DFT results

PBE predicts that InSc<sub>2</sub>YN<sub>4</sub> in P4mm has a volume of 12.8 Å³/atom.

PBEsol predicts that MgEu<sub>2</sub>O<sub>3</sub> in Immm has a volume of 13.6 Å³/atom.

PBE predicts that Ga<sub>2</sub>PSb in Ima2 has a volume of 25.2 Å³/atom.

PET-OMat-S (machine-learned potential) gives TiVMnRu in P4mm a volume of 13.3 Å³/atom.

MACE-MPA-0+D3(BJ) (machine-learned potential) gives Zr3HfO8 in Amm2 a volume of 11.4 Å³/atom.

MACE-MPA-0+D3(BJ) (machine-learned potential) predicts that Sb<sub>2</sub>Se<sub>3</sub> (antimony triselenide) in Pnma has a volume of 27.4 Å³/atom. When Sb2Se3 (Pnma) is measured, the volume is 27.09 Å³/atom (diffraction).

GFN1-xTB (tight binding) gives GaAl<sub>5</sub>As<sub>6</sub> in P31m a volume of 22.0 Å³/atom.

MACE-MPA-0 (machine-learned potential) predicts that η-Cu2In in P63/mmc has a volume of 15.5 Å³/atom.

PET-OMat-S (machine-learned potential) gives Cr3Ge in Pm-3m a volume of 12.4 Å³/atom.

PBEsol predicts that wurtzite silicon carbide (under 5 GPa) has a volume of 10.1 Å³/atom. In experiments on SiC (P63mc) at ambient pressure, the volume is 10.34 Å³/atom (diffraction).

LDA predicts that MgI<sub>2</sub> (magnesium iodide) in P6<sub>3</sub>mc has a volume of 32.1 Å³/atom. As measured, MgI2 (P-3m1) has a volume of 34.18 Å³/atom (150 K, diffraction).

GFN1-xTB (tight binding) predicts that GeBi<sub>4</sub>Te<sub>7</sub> in P-3m1 has a volume of 28.9 Å³/atom.